First-principles data

formula, space group, case, functional, theoretical E_g (direct) [eV], measured
NaCl-type sodium hydride, -, -, GGA-PBEsol, 4.512, -
ordered Al0.75Ga0.25N, Pm-3m, pressure: 8 GPa, GGA-PBE, 2.296, "Al0.75Ga0.25N (alloy, wurtzite, P63mc): band gap 5.25 eV (film, 300 K, deep-UV photoluminescence)"
cotunnite-type calcium dihydride, -, applied [001]–[100] shear of +2.25%, LDA (VWN), 3.454, -
ordered RbCl0.8I0.2, P4/mmm, pressure: 1.5 GPa, GGA-PBE, 4.179, -